[HSE06] Ba3MgO (#221), +2% biaxial strain in the (001) plane: density of states within about 0.2 eV of the Fermi level = 0.760 states/eV per atom, energy relative to the unstrained cell = 0.570 meV/atom, mean in-plane stress, positive in tension = 0.249 GPa
[SCAN] HfZrSe3Te (#156), -0.75% uniaxial strain along [1-100]: density of states within about 0.2 eV of the Fermi level = 0.166 states/eV per atom
[rVV10] CuAl2-type Ta2Ni: density of states within about 0.2 eV of the Fermi level = 1.026 states/eV per atom
[PBEsol] NiAg2In4 (#166): density of states within about 0.2 eV of the Fermi level = 0.426 states/eV per atom
[r²SCAN] CuIn2 (#123): density of states within about 0.2 eV of the Fermi level = 0.332 states/eV per atom, mean Fermi velocity = 11.97 10⁵ m/s, Drude plasma energy (mean over directions) = 8.363 eV, Drude plasma energy (in the basal plane) = 7.962 eV, Drude plasma energy (along c) = 9.113 eV, resistivity times mean free path, ρλ (mean over directions) = 9.459 10⁻¹⁶ Ω m²
[PBEsol+SOC] NbSnSeTe3 (#156): density of states within about 0.2 eV of the Fermi level = 0.811 states/eV per atom
[HSE06] Ta4Mo3 (#166), on the lattice of V4Mo3: density of states within about 0.2 eV of the Fermi level = 0.412 states/eV per atom
[HSE06] V5Si (R-3m) (remark: doubtful: the cells may differ in a second way, such as a distortion that only some of them made, so their differences needn't come from the stated change): density of states within about 0.2 eV of the Fermi level = 0.619 states/eV per atom
[r²SCAN] iron monoaluminide (#221): density of states within about 0.2 eV of the Fermi level = 1.054 states/eV per atom, mean Fermi velocity = 3.113 10⁵ m/s, spin polarisation near the Fermi level = -82.50 %, largest spin moment on one atom = 0.885 μB; vs experiment: ordered moment 0 μB (for Fe)
[WC] Sc3ZnO (P63/m): density of states within about 0.2 eV of the Fermi level = 1.052 states/eV per atom
[r²SCAN] Co3Si (P63/mmc), +1% biaxial strain in the (10-10) plane: density of states within about 0.2 eV of the Fermi level = 0.922 states/eV per atom, energy relative to the unstrained cell = 3.398 meV/atom, mean in-plane stress, positive in tension = 5.205 GPa
[PBEsol] CaLi (#221): density of states within about 0.2 eV of the Fermi level = 0.938 states/eV per atom, mean Fermi velocity = 5.272 10⁵ m/s
[BEEF-vdW] Sc2AlIn (Fm-3m): density of states within about 0.2 eV of the Fermi level = 0.535 states/eV per atom, mean Fermi velocity = 2.768 10⁵ m/s, shear modulus (Hill average) = 26.04 GPa, Young's modulus (Hill average) = 69.41 GPa, elastic constant C11 = 75.42 GPa, elastic constant C12 = 66.26 GPa
[AM05] NiCuSn4 (P4/mmm): density of states within about 0.2 eV of the Fermi level = 0.360 states/eV per atom
[r²SCAN] NbVRuC (#164): density of states within about 0.2 eV of the Fermi level = 0.717 states/eV per atom
[HSE12s] Ta2NbWAg2 (#65): density of states within about 0.2 eV of the Fermi level = 0.528 states/eV per atom
[HSE06] ZrIr2Zn (#123): density of states within about 0.2 eV of the Fermi level = 0.155 states/eV per atom, mean Fermi velocity = 5.698 10⁵ m/s, shear modulus (Hill average) = 85.69 GPa, Young's modulus (Hill average) = 227.7 GPa, elastic constant C11 = 297.1 GPa, elastic constant C12 = 159.1 GPa
[r²SCAN] Ti2CuIn (P4/mmm), on the lattice of Ti2PdIn: density of states within about 0.2 eV of the Fermi level = 0.592 states/eV per atom, mean Fermi velocity = 4.229 10⁵ m/s, spin polarisation near the Fermi level = 24.44 %
[r2SCAN+rVV10] Co4PdPt3 (I4/mmm): density of states within about 0.2 eV of the Fermi level = 0.768 states/eV per atom, spin polarisation near the Fermi level = -64.27 %, largest spin moment on one atom = 2.173 μB
[r2SCAN+rVV10] PdPt3Ag (#15): density of states within about 0.2 eV of the Fermi level = 1.359 states/eV per atom
[HSE06] CaPd2Zn2 (I4/mmm): density of states within about 0.2 eV of the Fermi level = 0.290 states/eV per atom
[TPSS] Ga4AlN4P (#160): density of states within about 0.2 eV of the Fermi level = 0.077 states/eV per atom
[BEEF-vdW] CaMnAs (#129): density of states within about 0.2 eV of the Fermi level = 0.522 states/eV per atom, spin polarisation near the Fermi level = 30.65 %, largest spin moment on one atom = 2.177 μB
[HSE06+D3(BJ)] Zr3Se4Te2 (#164): density of states within about 0.2 eV of the Fermi level = 0.116 states/eV per atom